Calculated properties

compound, space group, system, functional, remark, result, experiment
Zr2AgCu, P4mm, -, EAM (force field), -, B0 103 GPa, -
Ba2LuO3Cl, P4/nmm, -, DFT-PBEsol, -, θD from elastic constants 291.7 K, -
ordered Ba0.8Sr0.2O, I4/m, -, SOGGA, doubtful: it includes the strain energy of another functional's geometry, formation energy per atom -2.59 eV atom⁻¹, -
SrPtH4, Immm, -, DFT-r2SCAN, -, calculated density 6.435 g/cc; mean NN distance 1.811 Å; lattice constant a 4.240 Å; unit cell dimension b 4.934 Å; unit cell dimension c 7.074 Å; average of the 12 shortest interatomic distances from the Sr site 2.710 Å, -
Hf2ZrInC, P4/mmm, constrained to the Hf2TiInC lattice, DFT-PBEsol, -, lowest zone-centre optic mode frequency (negative when imaginary) 132.5 1/cm, -
Bi2WO6, Aea2, uniaxially strained by -1.5% along [010], DFT-PBEsol, -, cell volume per atom 13.6 Å³/atom, "unstrained Bi2WO6 (Pca21): volume = 13.53 Å³/atom (296 K, diffraction)"
ordered Cd0.4Hg0.4Zn0.2S0.2Te0.8, Cm, -, DFT-PBEsol, -, formation energy per atom -0.31 eV atom⁻¹, -
HfPtSSe3, P3m1, "biaxial ε∥ = +1.5%, (0001) plane", rVV10, -, total energy per atom referenced to zero strain 4.750 meV/atom; mean in-plane stress σ∥ (positive = tensile) 2.114 GPa, -
GaPO4, I-4, -, DFT (LDA), -, cell volume per atom 14.4 Å³/atom, "GaPO4 (P3121): volume = 12.60 Å³/atom (173 K, diffraction)"
NbAu, P21/m, -, DFT-HSE06, -, formation energy per atom -0.12 eV atom⁻¹, -
CsAgPo, P4/nmm, -, DFT (LDA), -, cell volume per atom 35.4 Å³/atom, -
Cs6Te2SeS, P3, -, DD-RSH-CAM, -, calculated min. direct gap 3.932 eV, -